Computed values

Calculations on hexagonal BaAl(BO3)F2 (space group P-62c) with r2SCAN yield a maximum phonon wavenumber of 1383 1/cm, a highest longitudinal-optic mode frequency at the Brillouin zone centre of 1383 1/cm, an average phonon frequency of 453 1/cm, a θD (from mean phonon frequency) of 869 K, a width of the largest phonon bandgap of 270 1/cm and a vibrational zero-point energy of 84.2 meV/atom. Calculations on tetragonal SrNiSi3 (space group I4mm) with r2SCAN yield a maximum phonon wavenumber of 352 1/cm, an average phonon frequency of 220 1/cm, a θD (from mean phonon frequency) of 422 K, a width of the largest phonon bandgap of 10 1/cm, a vibrational zero-point energy of 40.9 meV/atom and a constant-volume specific heat (Cv, 298 K) of 0.488 J/g·K. Measurements on it find a Debye temperature of 458 K (polycrystal, calorimetric, low-temperature heat capacity). With r2SCAN, we obtain for orthorhombic Cs2PbO3 (space group Cmcm) a maximum phonon wavenumber of 602 1/cm, a highest longitudinal-optic mode frequency at the Brillouin zone centre of 602 1/cm, an average phonon frequency of 198 1/cm, a θD (from mean phonon frequency) of 381 K, a width of the largest phonon bandgap of 49 1/cm and a vibrational zero-point energy of 36.9 meV/atom. With r2SCAN, we obtain for monoclinic Sr(OH)Br (space group C2/m) a maximum phonon wavenumber of 3793 1/cm, a highest longitudinal-optic mode frequency at the Brillouin zone centre of 3793 1/cm, an average phonon frequency of 532 1/cm, a θD (from mean phonon frequency) of 1020 K, a width of the largest phonon bandgap of 3142 1/cm and a vibrational zero-point energy of 98.8 meV/atom. Calculations on AuBe5 (space group F-43m) with r2SCAN yield a maximum phonon wavenumber of 825 1/cm, an average phonon frequency of 403 1/cm, a θD (from mean phonon frequency) of 774 K, a width of the largest phonon bandgap of 127 1/cm, a vibrational zero-point energy of 75.0 meV/atom and a constant-volume specific heat (Cv, 298 K) of 0.445 J/g·K. With r2SCAN+rVV10, we obtain for monoclinic BaS2 (space group C2/c) a maximum phonon wavenumber of 476 1/cm, an average phonon frequency of 167 1/cm, a θD (from mean phonon frequency) of 320 K, a width of the largest phonon bandgap of 248 1/cm, a vibrational zero-point energy of 31.1 meV/atom and a constant-volume specific heat (Cv, 298 K) of 0.345 J/g·K. With r2SCAN+rVV10, we obtain for monoclinic AlAsS3 (space group C2/m) a maximum phonon wavenumber of 499 1/cm, a highest longitudinal-optic mode frequency at the Brillouin zone centre of 499 1/cm, an average phonon frequency of 243 1/cm, a θD (from mean phonon frequency) of 467 K, a width of the largest phonon bandgap of 19 1/cm and a vibrational zero-point energy of 45.2 meV/atom. With r2SCAN, we obtain for InAl2SnS6 (space group C2/c) (remark: has imaginary modes; may be too low, without LO-TO splitting) a maximum phonon wavenumber of 465 1/cm. Calculations on iseite (Mn2Mo3O8) with r2SCAN+U yield a maximum phonon wavenumber of 826 1/cm, an average phonon frequency of 380 1/cm, a θD (from mean phonon frequency) of 729 K, a width of the largest phonon bandgap of 79 1/cm, a vibrational zero-point energy of 70.7 meV/atom and a constant-volume specific heat (Cv, 298 K) of 0.460 J/g·K. Calculations on ThCr2Si2-type SmIr2Si2 with r2SCAN yield a maximum phonon wavenumber of 454 1/cm, an average phonon frequency of 219 1/cm, a θD (from mean phonon frequency) of 420 K, a width of the largest phonon bandgap of 146 1/cm, a vibrational zero-point energy of 40.7 meV/atom and a constant-volume specific heat (Cv, 298 K) of 0.188 J/g·K. Calculations on Ba2MgGa2As4 (space group C2/m) with r2SCAN+rVV10 (remark: may be too low, without LO-TO splitting) yield a maximum phonon wavenumber of 290 1/cm. With r2SCAN+rVV10, we obtain for tetragonal MnSn4Te5 (space group I4) (remark: may be too low, without LO-TO splitting) a maximum phonon wavenumber of 144 1/cm. Calculations on tetragonal Sr2CuGaO3S (space group P4/nmm) with r2SCAN yield a maximum phonon wavenumber of 690 1/cm, a highest longitudinal-optic mode frequency at the Brillouin zone centre of 687 1/cm, an average phonon frequency of 250 1/cm, a θD (from mean phonon frequency) of 480 K, a width of the largest phonon bandgap of 32 1/cm and a vibrational zero-point energy of 46.6 meV/atom. Calculations on tetragonal PbSe2 (space group I4/mcm) with r2SCAN+rVV10 (remark: has imaginary modes; may be too low, without LO-TO splitting) yield a maximum phonon wavenumber of 272 1/cm. Calculations on CdInPS (space group R3m) with r2SCAN+rVV10 yield a maximum phonon wavenumber of 359 1/cm, a highest longitudinal-optic mode frequency at the Brillouin zone centre of 348 1/cm, an average phonon frequency of 191 1/cm, a θD (from mean phonon frequency) of 366 K, a width of the largest phonon bandgap of 51 1/cm and a vibrational zero-point energy of 35.4 meV/atom. With r2SCAN, we obtain for cubic BaB6 (space group Pm-3m) (remark: may be too low, without LO-TO splitting) a maximum phonon wavenumber of 1118 1/cm. Calculations on rhombohedral ordered Ba0.8Ca0.2Se (space group R-3m) with r2SCAN+rVV10 yield a maximum phonon wavenumber of 226 1/cm, a highest longitudinal-optic mode frequency at the Brillouin zone centre of 226 1/cm, an average phonon frequency of 107 1/cm, a θD (from mean phonon frequency) of 206 K, a width of the largest phonon bandgap of 0 1/cm and a vibrational zero-point energy of 20.0 meV/atom. With r2SCAN, we obtain for monoclinic Sr3UO6 (space group P2_1/c) a maximum phonon wavenumber of 712 1/cm, an average phonon frequency of 269 1/cm, a θD (from mean phonon frequency) of 517 K, a width of the largest phonon bandgap of 48 1/cm, a vibrational zero-point energy of 50.1 meV/atom and a constant-volume specific heat (Cv, 298 K) of 0.353 J/g·K. Calculations on orthorhombic Y3O4Br (space group Cmcm) with r2SCAN yield a maximum phonon wavenumber of 644 1/cm, a highest longitudinal-optic mode frequency at the Brillouin zone centre of 628 1/cm, an average phonon frequency of 291 1/cm, a θD (from mean phonon frequency) of 558 K, a width of the largest phonon bandgap of 0 1/cm and a vibrational zero-point energy of 54.1 meV/atom. With r2SCAN+rVV10, we obtain for tetragonal Ba(O2)5 (space group P4/mcc) (remark: has imaginary modes; may be too low, without LO-TO splitting) a maximum phonon wavenumber of 1574 1/cm. With r2SCAN, we obtain for orthorhombic BaBi2Nb2O9 (space group Cmc2_1) a maximum phonon wavenumber of 879 1/cm, an average phonon frequency of 312 1/cm, a θD (from mean phonon frequency) of 598 K, a width of the largest phonon bandgap of 0 1/cm, a vibrational zero-point energy of 58.0 meV/atom and a constant-volume specific heat (Cv, 298 K) of 0.318 J/g·K. With r2SCAN+U, we obtain for monoclinic TiWO4 (space group P2/m) a maximum phonon wavenumber of 804 1/cm, a highest longitudinal-optic mode frequency at the Brillouin zone centre of 804 1/cm, an average phonon frequency of 368 1/cm, a θD (from mean phonon frequency) of 707 K, a width of the largest phonon bandgap of 0 1/cm and a vibrational zero-point energy of 68.5 meV/atom. Calculations on trigonal W3MoSe6S2 (space group P3m1) with r2SCAN+rVV10 yield a maximum phonon wavenumber of 423 1/cm, an average phonon frequency of 216 1/cm, a θD (from mean phonon frequency) of 415 K, a width of the largest phonon bandgap of 0 1/cm, a vibrational zero-point energy of 40.2 meV/atom and a constant-volume specific heat (Cv, 298 K) of 0.228 J/g·K. Calculations on monoclinic Sr2VN3 (space group C2/c) with r2SCAN yield a maximum phonon wavenumber of 964 1/cm, a highest longitudinal-optic mode frequency at the Brillouin zone centre of 964 1/cm, an average phonon frequency of 335 1/cm, a θD (from mean phonon frequency) of 643 K, a width of the largest phonon bandgap of 171 1/cm and a vibrational zero-point energy of 62.3 meV/atom. With r2SCAN+U, we obtain for monoclinic V2O4F (space group Cc) a maximum phonon wavenumber of 1031 1/cm, an average phonon frequency of 396 1/cm, a θD (from mean phonon frequency) of 759 K, a width of the largest phonon bandgap of 175 1/cm, a vibrational zero-point energy of 73.6 meV/atom and a constant-volume specific heat (Cv, 298 K) of 0.692 J/g·K. Calculations on trigonal Sn2Sb2Se5 (space group P-3m1) with r2SCAN+rVV10 (remark: may be too low, without LO-TO splitting) yield a maximum phonon wavenumber of 193 1/cm. Calculations on tetragonal Ba2HfTiO6 (space group P4mm) with r2SCAN yield a maximum phonon wavenumber of 802 1/cm, an average phonon frequency of 301 1/cm, a θD (from mean phonon frequency) of 578 K, a width of the largest phonon bandgap of 69 1/cm, a vibrational zero-point energy of 56.0 meV/atom and a constant-volume specific heat (Cv, 298 K) of 0.342 J/g·K. With r2SCAN+rVV10, we obtain for Sr3SiO (space group Pnma) a maximum phonon wavenumber of 374 1/cm, an average phonon frequency of 168 1/cm, a θD (from mean phonon frequency) of 322 K, a width of the largest phonon bandgap of 35 1/cm, a vibrational zero-point energy of 31.3 meV/atom and a constant-volume specific heat (Cv, 298 K) of 0.380 J/g·K. Calculations on Ti3Ni20B6 (space group Fm-3m) with r2SCAN yield a maximum phonon wavenumber of 575 1/cm, an average phonon frequency of 280 1/cm, a θD (from mean phonon frequency) of 536 K, a width of the largest phonon bandgap of 143 1/cm, a vibrational zero-point energy of 52.0 meV/atom and a constant-volume specific heat (Cv, 298 K) of 0.442 J/g·K. Calculations on orthorhombic CaPt3O6 (space group Cmmm) with r2SCAN yield a maximum phonon wavenumber of 718 1/cm, a highest longitudinal-optic mode frequency at the Brillouin zone centre of 685 1/cm, an average phonon frequency of 387 1/cm, a θD (from mean phonon frequency) of 743 K, a width of the largest phonon bandgap of 0 1/cm and a vibrational zero-point energy of 72.1 meV/atom. With r2SCAN+rVV10, we obtain for BaBi2F12 (space group P-1) a maximum phonon wavenumber of 617 1/cm, a highest longitudinal-optic mode frequency at the Brillouin zone centre of 617 1/cm, an average phonon frequency of 258 1/cm, a θD (from mean phonon frequency) of 496 K, a width of the largest phonon bandgap of 156 1/cm and a vibrational zero-point energy of 48.1 meV/atom. Calculations on Ga2Al3O8 (space group C2/m) with r2SCAN (remark: may be too low, without LO-TO splitting) yield a maximum phonon wavenumber of 786 1/cm.